First-principles data

Task: estimate the HSE06 result for rubidium mercury gallium fluoride (RbHgGaF₆) (P312, no. 149).
Answer: theoretical band gap 5.17 eV

Task: estimate the HSE06 result for barium hafnium tin oxide (Ba₄Hf₃SnO₁₂) (P4/mmm, no. 123).
Answer: theoretical band gap 4.42 eV

Task: estimate the AM05 result for AgP₃O₆ (P2/m, no. 10).
Answer: theoretical band gap 1.03 eV

Q: What does WC give for ZnPbSSe (P6₃mc, no. 186)?
A: The theoretical band gap is 0.52 eV.

Task: estimate the PBEsol result for MgCa₃PNI₂ (Pm, no. 6).
Answer: theoretical band gap 1.52 eV

Task: estimate the HSE06 result for BeCdZn2S4 (R3m) (+3% biaxial strain in the (0001) plane, other dimensions held).
Answer: theoretical band gap 2.84 eV

Q: What does PBEsol give for BeMgGeTe4 (I-4)?
A: The theoretical band gap is 0.34 eV.

Task: estimate the DD-RSH-CAM result for AlBN2 (R3m).
Answer: theoretical band gap 5.04 eV

Q: What does SCAN give for silver mercury aluminum sulfide (AgHg₂AlS₄) (I4̄2m, no. 121)?
A: The theoretical band gap is 0.78 eV.

When unstrained Y2BiO2 (I4/mmm) is measured, the band gap is 0 eV (a metal, no gap).
Task: estimate the r²SCAN result for yttrium bismuth oxide (Y₂BiO₂) (I4/mmm, no. 139) (+1.2% (100) biaxial strain).
Answer: theoretical band gap 0.00 eV

Task: estimate the BLYP result for intermetallic Co₂NiIn₃ (P4/mmm, no. 123).
Answer: theoretical band gap 0.00 eV

Task: estimate the HSE06 result for Ge3Sn (R-3m).
Answer: theoretical band gap 0.00 eV

Q: What does r²SCAN0 give for InLiRb₂Br₂Cl₄ (P1̄, no. 2)?
A: The theoretical band gap is 5.50 eV.

Q: What does r²SCAN+SOC give for ordered Y₃Sn₀.₅Si₀.₅C (Fm3̄m, no. 225)?
A: The theoretical band gap is 0.00 eV.

Q: What does HSEsol give for Mg6La4LiAg (Fmm2)?
A: The theoretical band gap is 0.00 eV.

Q: What does GW (G0W0 from r²SCAN) give for GaIn4P2As3 (Imm2)?
A: The theoretical band gap is 0.80 eV.

Task: estimate the HSE12s result for intermetallic SrBaAgBi (F4̄3m, no. 216) (cell parameters taken from SrCaAgBi) (remark: doubtful: the gap is so narrow that the bands may be crossed or inverted).
Answer: theoretical band gap 0.03 eV

Task: estimate the PBEsol result for indium aluminum nitride (InAl₂N₃) (Cc, no. 9) (cell parameters taken from GaAl₂N₃).
Answer: theoretical band gap 2.48 eV

When LaNbO4 (C2/c) is measured, the optical gap is 4.35 eV (from a fit that allows for excitons, at an unstated temperature, by diffuse reflectance, on a powder).
Task: estimate the WC result for monoclinic lanthanum orthoniobate.
Answer: theoretical band gap 3.82 eV

Task: estimate the HSE06 result for PbGe₂Si₂ (R3m, no. 160).
Answer: theoretical band gap 0.00 eV

Q: What does HSE06 give for Pb3SrTa2O9 (P63/m)?
A: The theoretical band gap is 3.66 eV.

Task: estimate the LDA result for Sn₃S₂Se₄ (P3̄m1, no. 164) (cell parameters taken from Zr₃S₂Se₄).
Answer: theoretical band gap 0.46 eV

Experiment gives Cd0.5Zn0.5S0.5Se0.5 (wurtzite, P63mc) a band gap of 2.45 eV (film, 300 K, optical transmission).
Task: estimate the r²SCAN result for ordered Cd₀.₅Zn₀.₅S₀.₅Se₀.₅ (Pmm2, no. 25).
Answer: theoretical band gap 1.46 eV

In experiments on unstrained BeS (F-43m), the band gap is 5.5 eV.
Q: What does LDA give for zinc-blende BeS (F-43m) (+1% uniaxial strain along [001])?
A: The theoretical band gap is 2.89 eV.